Crystal  Space group  Case  expt.  Method  Volume [Å³ per atom]
hexagonal RbGe3NbO9  P-6c2  -  volume = 15.52 Å³/atom (diffraction)  HSE  15.9
orthorhombic Sc4Ni3Si  Pmm2  -  -  r²SCAN  16.9
orthorhombic CrOF  Pmn21  -  -  r2SCAN+U+rVV10  10.4
monoclinic La24BiIn7O48  Cm  -  -  r2SCANh  16.5
monoclinic Bi5CuS8  C2  -  -  r2SCAN+rVV10  24.2
orthorhombic La3N2Cl3  Cmcm  -  -  r2SCAN+rVV10  22.3
Cs3Pd2Hg7  I4/mmm  -  -  r²SCAN  35.9
MgHgS2  I-42d  -  -  r²SCAN  24.2
orthorhombic ErCoGe2  Cmcm  -  -  r²SCAN  17.1
orthorhombic Cu3Au4Ga  Pmma  -  -  r²SCAN  14.9
monoclinic Y2Sc3Rh2  C2/c  -  -  r²SCAN  23.0
tetragonal Cu7PdP8N16  I-4  -  -  B3LYP  10.1
tetragonal Au2AlBO4  I-4  -  -  r²SCAN  11.1
tetragonal Ta5GeB2  I4/mcm  -  -  r²SCAN  14.2
inverse perovskite Ti3AlN  -  -  -  r²SCAN  13.9
rhombohedral GeSb2Se4  R3m  -  -  HSE06+D3  25.0
orthorhombic TiSe5  Cmcm  -  -  r2SCAN+rVV10  24.4
monoclinic Li4Ni3Fe3Sn2O16  Cm  -  -  r2SCAN+U  10.1
monoclinic MgCoO2  P21/m  -  -  r2SCAN+U+rVV10  9.4
Cu15AuAl16Se24S8  P1  -  -  B3LYP  22.1
triclinic Nd4NiMn3O12  P-1  -  -  r2SCAN+U  11.7
NdNi2Si  Cmcm  -  -  r²SCAN  16.6
orthorhombic NaLiGe4O9  Pca21  -  volume = 11.57 Å³/atom (diffraction)  HSE  11.7
cubic NaYAu2  Fm-3m  ISPIN = 1  -  r²SCAN  21.4